With r²SCAN, we obtain for O$_{4}$SiTa in P1 an average volume per atom of 13.9 Å³ per atom.
With r²SCAN, we obtain for MgHf$_{3}$Mo intermetallic in C2/m an average volume per atom of 20.8 Å³ per atom.
Calculations on defect chalcopyrite CdGa$_{2}$Se$_{4}$ with r2SCAN+rVV10 yield an average volume per atom of 25.5 Å³ per atom. In the lab, it shows a volume of 25.28 Å³/atom (diffraction).
With r²SCAN, we obtain for the titanium nickel silicide TiNiSi in P$\bar{6}$2m an average volume per atom of 12.9 Å³ per atom. As measured, TiNiSi (Pnma) has a volume of 13.19 Å³/atom (diffraction).
Calculations on Mg$_{3}$VCoNi intermetallic in F$\bar{4}$3m with r²SCAN yield an average volume per atom of 15.5 Å³ per atom.
With r2SCAN+rVV10, we obtain for SeTe$_{7}$V$_{3}$W in R3m an average volume per atom of 25.4 Å³ per atom.
Calculations on LiCl in P63mc with r²SCAN yield an average volume per atom of 20.4 Å³ per atom. Measurements on LiCl (Fm-3m) find a volume of 17.00 Å³/atom (diffraction).
Calculations on In$_{2}$Se$_{5}$Si in Pnnm with r2SCAN+rVV10 yield an average volume per atom of 28.7 Å³ per atom.
With r²SCAN, we obtain for the thallium silicide Tl$_{5}$Si$_{2}$ in I4/mmm an average volume per atom of 28.3 Å³ per atom.
Calculations on Hg$_{4}$O$_{4}$Si in Cc with r2SCAN+rVV10 yield an average volume per atom of 17.4 Å³ per atom.
Calculations on AgCa$_{2}$O$_{8}$P$_{2}$ in P$\bar{1}$ with r²SCAN yield an average volume per atom of 13.4 Å³ per atom.
With r²SCAN, we obtain for Ba2Ir2S5 in P-1 an average volume per atom of 25.8 Å³ per atom.
With r2SCAN+rVV10, we obtain for the copper magnesium chromium telluride CuMgCrTe$_{3}$ in P3m1 an average volume per atom of 24.0 Å³ per atom.
Calculations on Ti2O3 in Im-3m with r²SCAN yield an average volume per atom of 11.0 Å³ per atom. Experimentally, Ti2O3 (R-3c) has a volume of 10.44 Å³/atom (diffraction).
Calculations on the titanium niobium oxide TiNb$_{2}$O$_{5}$ in R$\bar{3}$ with r2SCAN+U yield an average volume per atom of 12.5 Å³ per atom.
Calculations on ScMnB3C in Pbam with r²SCAN yield an average volume per atom of 8.4 Å³ per atom.
Calculations on the tantalum carbide Ta$_{3}$C in C2/m with r²SCAN yield an average volume per atom of 14.9 Å³ per atom.
Calculations on Cu5InSe4 in P3m1 with r2SCAN+rVV10 yield an average volume per atom of 19.6 Å³ per atom.
Calculations on the copper magnesium iron oxide CuMgFeO$_{3}$ in P4/nmm with r2SCAN+U yield an average volume per atom of 9.7 Å³ per atom.
Calculations on INaO$_{3}$ in R3c with r²SCAN yield an average volume per atom of 15.6 Å³ per atom. In the lab, INaO3 (Pna21) shows a volume of 14.94 Å³/atom (diffraction).
With r²SCAN, we obtain for the strontium nickel carbide SrNi$_{2}$C$_{2}$ in Pbam an average volume per atom of 15.5 Å³ per atom.
With r²SCAN, we obtain for MgBeO2 in Pca21 an average volume per atom of 8.4 Å³ per atom.
Calculations on AsGeSbSe$_{5}$ in P2$_{1}$2$_{1}$2$_{1}$ with r2SCAN+rVV10 yield an average volume per atom of 26.6 Å³ per atom.
With r2SCAN+U, we obtain for Ba6Ni3ScHfRuO18 in R3m an average volume per atom of 13.2 Å³ per atom.
With r²SCAN, we obtain for CaTi$_{5}$Ag intermetallic in Cmc2$_{1}$ an average volume per atom of 19.9 Å³ per atom.
With r²SCAN, we obtain for the niobium germanide Nb$_{7}$Ge$_{3}$ in P2$_{1}$/m an average volume per atom of 17.3 Å³ per atom.
With r²SCAN, we obtain for the strontium tin tungsten oxide Sr$_{2}$SnWO$_{6}$ in P$\bar{6}$2c an average volume per atom of 13.2 Å³ per atom.
With r²SCAN, we obtain for Au$_{2}$BaGeS$_{4}$ in Pban an average volume per atom of 26.6 Å³ per atom.
Calculations on AgFeO$_{4}$Se in P1 with r2SCAN+U+rVV10 yield an average volume per atom of 12.8 Å³ per atom.
With r²SCAN, we obtain for the iron aluminum silicide Fe$_{3}$Al$_{4}$Si in C2/c (ISPIN = 1) an average volume per atom of 12.3 Å³ per atom.
With r2SCAN+rVV10, we obtain for BErH$_{6}$ in Ibam an average volume per atom of 8.4 Å³ per atom.
Calculations on Sc2ZrO5 in P-1 with r²SCAN yield an average volume per atom of 11.7 Å³ per atom.